Task: estimate the PBE0 result for B₄C [Cm, monoclinic].
Answer: total (electronic + ionic) dielectric constant 7
Measurements on B4C (rhombohedral, R-3m) find a static permittivity of 10.

Q: What does DFT (PBE) give for orthorhombic YFeO₃?
A: The total (electronic + ionic) dielectric constant is 55.

Task: estimate the DFT-LDA result for MgTa2O6 [P42/mnm].
Answer: total (electronic + ionic) dielectric constant 30
When it is measured, the static permittivity is 30.5 (powder, microwave dielectric measurement).

Q: What does r²SCAN+D3 give for InI [Cmcm, orthorhombic]?
A: The total (electronic + ionic) dielectric constant is 46.
Experimentally, it has a static permittivity of 26 (orthorhombic, 298 K).

Task: estimate the PBE0 result for ilmenite CoTiO₃.
Answer: total (electronic + ionic) dielectric constant 20
Experiment gives it a static permittivity of 18.96 (powder, 0 K, capacitance at 1 kHz).

Task: estimate the HSE06+D3 result for YAlO3 [Pnma].
Answer: total (electronic + ionic) dielectric constant 16
As measured, it has a static permittivity of 16 (300 K, at 10 GHz).

Q: What does PBE+U give for Ba₃NiTa₂O₉ [P-3m1, trigonal]?
A: The total (electronic + ionic) dielectric constant is 33.
In experiments on it, the static permittivity is 23 (perovskite, ceramic, microwave frequency).

Task: estimate the r²SCAN+U, with HSE06's ε∞ result for double perovskite Ba₂CoWO₆.
Answer: total (electronic + ionic) dielectric constant 22
As measured, Ba(Co0.5W0.5)O3 (alloy, Fm-3m) has a static permittivity of 19 (ceramic, at microwave frequency).

Q: What does revPBE+D3 give for scheelite-type SrMoO₄ [I4₁/a, tetragonal]?
A: The total (electronic + ionic) dielectric constant is 10.
In the lab, it shows a static permittivity of 9.49 (ceramic, microwave frequency).

Q: What does r2SCAN meta-GGA give for rhombohedral KIO₃ [R3m, rhombohedral]?
A: The total (electronic + ionic) dielectric constant is 9.
As measured, KIO3 (P1) has a static permittivity of 16.85 (298 K, at 2 MHz).

Task: estimate the revPBE result for LiAl(PO4)(OH) [P-1].
Answer: total (electronic + ionic) dielectric constant 8

Q: What does r²SCAN0 give for Ba₂TbNbO₆ [I4/m, tetragonal]?
A: The total (electronic + ionic) dielectric constant is 38.
Experiment gives Ba(Tb0.5Nb0.5)O3 (alloy, complex perovskite) a static permittivity of 39 (at microwave frequency).